Computed values

ZrCa2O4 [Pbam]
functional: MACE-MPA-0 (machine-learned potential)
bulk modulus K: 121 GPa

chalcopyrite ZnGeAs2
functional: DFT-PBEsol
volume per atom: 22.4 Å3/atom
measured: volume = 22.40 Å³/atom (diffraction)

FeAs4 [C2/m], (001) surface, 4.6 Å film
functional: optPBE-vdW
surface energy σ: 0.97 J/m^2

K2MnI5 [I4mm], (100) surface, 8.3 Å film
functional: DFT-r2SCAN
ionisation energy: 6.12 eV

ordered Ir2Si0.75Ge0.25 [Pm]
functional: HSEsol+SOC
average DOS within approximately ±0.4 eV of the Fermi level: 0.361 states/eV per atom

ordered Zr0.5Ti0.5As [P-3m1]
functional: DFT (LDA)
remark: doubtful: it includes the strain energy of another functional's geometry
ΔE_f: -1.15 eV atom⁻¹

γ2-Al8Mn5 [R3m], Mo(Al) center (next to 8 Al and 3 Mn), 1 of 16 replaced
functional: DFT-HSE06
average DOS within approximately ±0.4 eV of the Fermi level: 0.386 states/eV per atom
spin polarisation near the Fermi level: -24.76 %
net spin magnetic moment per cell: 36.27 μ_B
largest on-site spin moment: 4.030 μ_B

Cu2NiCo [P-6m2], (11-20) slab, t_film = 7.4 Å
functional: DFT-PBEsol
magnetic moment per atom: 0.50 μ_B/atom

RhZrHf2 [P4/mmm], neutral Hf(Rh) center, calculated in a cell of 32 atoms
functional: DFT-HSE06
average DOS within approximately ±0.4 eV of the Fermi level: 0.804 states/eV per atom

Al8LaMg3 [P3]
functional: DFT-PBEsol
average DOS within approximately ±0.4 eV of the Fermi level: 0.424 states/eV per atom

GaCd2CuS4 [Cm]
functional: DFT-r2SCAN
cell parameter a: 14.67 angstrom
cell parameter along the b axis: 3.924 angstrom
lattice constant c: 6.799 angstrom

AgAuTi4 [P4/mmm], neutral Au(Ti) center (next to 4 Au and 8 Ti), 24-site supercell, all Δμ = 0 relative to the elemental phases
functional: DFT-r2SCAN
E_form: 0.45 eV

ZnIr3Ru2 [P4/mmm], (110) slab, t_film = 11.5 Å
functional: vdW-DF3-opt1
average DOS within approximately ±0.2 eV of the Fermi level: 1.000 states/eV per atom

CrVO4-type InPO4 [Cmcm], Tl(In) center, 1 of 6 replaced
functional: DD-PBE0
calculated largest energy gap near the Fermi level: 5.389 eV
calculated highest occupied to lowest unoccupied eigenvalue gap: 5.389 eV
measured: undoped InPO4 (orthorhombic, Cmcm): band gap = 4.5 eV

mitrofanovite Pt3Te4 [R-3m], Re substituting for Pt (next to 3 Pt and 3 Te), 1 in 12
functional: r2SCAN+SOC
remark: doubtful: it includes the strain energy of another functional's geometry
substitution energy: 2.35 eV

Pd4MoNb [Pmmm]
functional: PET-MAD-S 1.6 (machine-learned potential)
remark: without LO-TO splitting
maximum zone-center phonon frequency (no LO-TO splitting): 218 cm^-1

CuAgK2F6 [I4/mmm], neutral He(i) center, calculated in a cell of 30 atoms
functional: PBEsol+DMFT
maximum long-time d-shell magnetic moment in the paramagnetic phase: 0.692 μ_B
largest instantaneous d-shell moment m_inst: 0.990 μ_B

Pd4Cu5 [I4/mmm]
functional: EAM (force field)
G_H: 36.41 GPa
VRH-averaged elastic modulus E: 100.8 GPa
elastic modulus C11: 211.9 GPa
elastic modulus C12: 91.20 GPa
elastic modulus C13: 134.5 GPa
elastic modulus C33: 163.4 GPa

Nb2O5 [Pmmn]
functional: SOGGA
hole effective mass m_h* harmonically averaged over directions: 2.183 m_e

ordered AlP0.2Sb0.8 [Imm2], neutral Sb(Al) center (next to 2 P and 2 Sb), calculated in a cell of 70 atoms
functional: DFT-HSE06
calculated largest energy gap near the Fermi level: 1.403 eV
calculated highest occupied to lowest unoccupied eigenvalue gap: 1.403 eV

Sn2Ag2Au3 [C2/m], Cd(Ag) center, 1 of 8 replaced
functional: DFT-HSE06
average DOS within approximately ±0.4 eV of the Fermi level: 0.262 states/eV per atom

orthorhombic CaVO3 [Pnma]
functional: DFT (LDA)
average DOS within approximately ±0.4 eV of the Fermi level: 0.395 states/eV per atom

VNbSc2O8 [Amm2]
functional: DFT-HSE06
density ρ: 3.653 g/cm^3
avg. NN distance r_NN: 1.809 angstrom
cell parameter a: 6.545 angstrom
cell parameter along the b axis: 5.818 angstrom
lattice constant c: 8.638 angstrom
average distance between V and its 4 nearest neighbours: 1.715 angstrom

RhIrP4 [Pc]
functional: DFT-PBEsol
effective mass of electrons: 1.26 m_e